Calculated properties

r2SCAN+U predicts that NiZrTeO6 (P-31c, trigonal) (600 K) has a lattice thermal conductivity along the a axis of 2.5 W/mK, a lattice thermal conductivity κl in the b direction of 2.5 W/mK and a lattice thermal conductivity κl in the c direction of 2.2 W/mK.

r2SCAN predicts that CaPdIrO6 (P-31c, trigonal) (600 K) has a lattice thermal conductivity along the a axis of 6.0 W/mK, a lattice thermal conductivity κl in the b direction of 6.0 W/mK and a lattice thermal conductivity κl in the c direction of 2.1 W/mK.

r2SCAN gives AgNi2VS4 (P-42m, tetragonal) (300 K) a lattice thermal conductivity along the a axis of 1.9 W/mK, a lattice thermal conductivity κl in the b direction of 1.9 W/mK and a lattice thermal conductivity κl in the c direction of 1.4 W/mK.

r2SCAN gives CaRuO3 (Pnma, orthorhombic) (600 K) (remark: metallic, and in good metals electrons carry most of the heat; the lattice part leaves out scattering by electrons, so may be too high) a lattice thermal conductivity along the a axis of 4.5 W/mK, a lattice thermal conductivity κl in the b direction of 4.3 W/mK and a lattice thermal conductivity κl in the c direction of 4.0 W/mK.

r2SCAN gives Ba2Fe2OSe2F2 (I4/mmm) (at 300 K) a phonon thermal conductivity (κph) of 3.2 W/mK, a κL (isotopically pure) of 3.2 W/mK, a κL at 100 nm grain size of 2.5 W/mK, a phonon thermal diffusivity Dph of 1.6 mm²/s, an isochoric volumetric heat capacity of 2.03 MJ/(m³ K) and a mode-heat-capacity-weighted average anharmonic linewidth as a percentage of frequency of 3.4.

r2SCAN predicts that TiGe2O6 (C2/c, monoclinic) (300 K) has a phonon thermal conductivity (κph) of 3.3 W/mK, a κL (isotopically pure) of 3.3 W/mK, a κL at 100 nm grain size of 2.8 W/mK, a phonon thermal diffusivity Dph of 1.5 mm²/s, an isochoric volumetric heat capacity of 2.28 MJ/(m³ K) and a mode-heat-capacity-weighted average anharmonic linewidth as a percentage of frequency of 2.7.

r2SCAN predicts that Hf2O(PO4)2 (Cmce, orthorhombic) (600 K) has a phonon thermal conductivity (κph) of 3.1 W/mK, a κL (isotopically pure) of 3.1 W/mK, a κL at 100 nm grain size of 2.5 W/mK, a phonon thermal diffusivity Dph of 1.1 mm²/s, an isochoric volumetric heat capacity of 2.75 MJ/(m³ K) and a mode-heat-capacity-weighted average anharmonic linewidth as a percentage of frequency of 3.8.

r2SCAN gives beta-GaO(OH) (Pmn2_1, orthorhombic) (300 K) a lattice thermal conductivity along the a axis of 17 W/mK, a lattice thermal conductivity κl in the b direction of 9.8 W/mK and a lattice thermal conductivity κl in the c direction of 10 W/mK.

Measurements on CdS (P63mc) find a thermal conductivity of 16 W/(m K) (300 K). r2SCAN+rVV10 gives greenockite (CdS) (300 K) a phonon thermal conductivity (κph) of 11 W/mK, a κL (isotopically pure) of 11 W/mK, a κL at 100 nm grain size of 5.5 W/mK, a phonon thermal diffusivity Dph of 6.9 mm²/s, an isochoric volumetric heat capacity of 1.53 MJ/(m³ K) and a mode-heat-capacity-weighted average anharmonic linewidth as a percentage of frequency of 0.90.

r2SCAN gives LaErO3 (Pnma) (at 300 K) a phonon thermal conductivity (κph) of 2.3 W/mK, a κL (isotopically pure) of 2.3 W/mK, a κL at 100 nm grain size of 1.8 W/mK, a phonon thermal diffusivity Dph of 0.98 mm²/s, an isochoric volumetric heat capacity of 2.34 MJ/(m³ K) and a mode-heat-capacity-weighted average anharmonic linewidth as a percentage of frequency of 5.2.

r2SCAN+rVV10 gives Tm2MgSe4 spinel (300 K) a phonon thermal conductivity (κph) of 5.5 W/mK, a κL (isotopically pure) of 5.5 W/mK, a κL at 100 nm grain size of 2.6 W/mK, a phonon thermal diffusivity Dph of 3.7 mm²/s, an isochoric volumetric heat capacity of 1.47 MJ/(m³ K) and a mode-heat-capacity-weighted average anharmonic linewidth as a percentage of frequency of 1.2.

r2SCAN predicts that SrRh2(SeO3)4 (P2/m) (at 600 K) has a phonon thermal conductivity (κph) of 2.5 W/mK, a κL (isotopically pure) of 2.5 W/mK, a κL at 100 nm grain size of 2.1 W/mK, a phonon thermal diffusivity Dph of 0.91 mm²/s, an isochoric volumetric heat capacity of 2.72 MJ/(m³ K) and a mode-heat-capacity-weighted average anharmonic linewidth as a percentage of frequency of 4.5.